Benchmark for LaCu2In (Fm-3m)

Lattice constant a: experiment: 6.845 Å (diffraction); 6.856 Å (diffraction) | calculated: r2SCAN 6.853 Å; PBEsol 6.775 Å
Volume: experiment: 20.04 Å³/atom (diffraction); 20.14 Å³/atom (diffraction) | calculated: PET-OMat-S (machine-learned potential) 20.26 Å³/atom; SevenNet-l3i5 (machine-learned potential) 20.41 Å³/atom; PBEsol 19.43 Å³/atom; PBE 20.56 Å³/atom; WC 19.29 Å³/atom; r2SCAN 20.1 Å³/atom; r2SCAN+rVV10 19.78 Å³/atom; LDA 18.84 Å³/atom